marcasite-type FeSe2 (space group Pnnm) (+1% uniaxial strain along [001]) was studied in PBEsol, where its lowest zone-center optical phonon frequency (negative if imaginary) equals 149.9 cm^-1, its lattice thermal conductivity (κ_xx + κ_yy + κ_zz)/3 at room temperature equals 29.39 W m-1 K-1 and its average lattice thermal conductivity of the isotopically pure crystal at room temperature equals 34.86 W m-1 K-1. When unstrained FeSe2 (Pnnm) is measured, the thermal conductivity is 7.96 W/(m K) (polycrystal, 99.7% dense, 300 K, less the electrons' part, laser flash).